r²SCAN+rVV10 run on C15 ZrCr2 (Fd-3m) finished: volume = 15 Å³/atom; vs experiment: volume 15.65 Å³/atom (diffraction)
TM run on Cr6PdGa (Pm-3) finished: energy of formation = 0.1 eV/atom
PET-MAD-S 1.6 (machine-learned potential) run on orthorhombic niobium vanadium silicide NbV2Si (Ama2) finished: shear modulus (Hill average) = 80.55 GPa, Young's modulus (Hill average) = 209.2 GPa, Poisson's ratio (Hill average) = 0.298, longitudinal speed of sound in a polycrystal = 6.524 km/s, transverse speed of sound in a polycrystal = 3.497 km/s, elastic Debye temperature = 481.9 K
r²SCAN+D3(BJ) run on trigonal Hf4S4Se3Te (P3m1) finished: lattice constant a = 3.702 Å, lattice constant c = 24.50 Å, density = 6.891 g/cm³, mean distance to the nearest neighbour = 2.605 Å